Computed values

DFT (LDA) gives Ag5Pd4 in C2/m, monoclinic (remark: doubtful: it includes the strain energy of another functional's geometry) an E_form of -0.02 eV per atom.
In experiments on unstrained SrKCO3F (P-6m2), the optical gap is 6.36 eV (single crystal, UV transmission cut-off wavelength). HSE06@PBE predicts that SrKCO3F in P-6m2, hexagonal ((0001) in-plane biaxial strain of -2%) has a calculated lowest direct bandgap of 6.064 eV.
BEEF-vdW predicts that CdErCsTe3 in Cmcm, orthorhombic has a DOS within ~0.4 eV of EF of 0.799 states/eV per atom, a spin polarisation of the electronic states near the Fermi level of -73.48 % and a max. atomic spin moment ms of 2.557 μB.
DFT-PBEsol gives TiAlO3 in R3m an optical constant k at λ = 193 nm of 1.370.
PBEsol+D3(BJ) gives SnAg2SrSe4 in I-42m, tetragonal a DOS within ~0.2 eV of EF of 0.042 states/eV per atom.
r2SCAN-L gives Nb3Hf2N4 in P-3m1, trigonal a volume per atom of 12.2 Å³/atom.
MS0 predicts that Ru4Mn2SiGe in P4/mmm, tetragonal (keeping the Mn2Co4SiGe lattice) has a DOS within ~0.2 eV of EF of 0.453 states/eV per atom, a spin polarisation of the electronic states near the Fermi level of 98.46 % and a max. atomic spin moment ms of 2.960 μB.
DFT-PBEsol predicts that GaMnInCl6 in P312, trigonal (without spin polarization) has a total energy relative to the ferromagnetically initialized calculation of 1564 meV per Mn atom.